{"formula": "Ru7PdSi4", "sg": "I-42m", "case": "using the PdPt7Si4 cell parameters", "xc": "DFT (r2SCAN)", "remark": "without LO-TO splitting", "top zone-centre optical mode [1/cm]": 359}
{"formula": "scheelite-type BaMoO4", "sg": "I41/a", "xc": "DFT (r2SCAN)", "average volume per atom [Å3/atom]": 16.7, "measured": "volume = 16.67 Å³/atom (298 K, diffraction)"}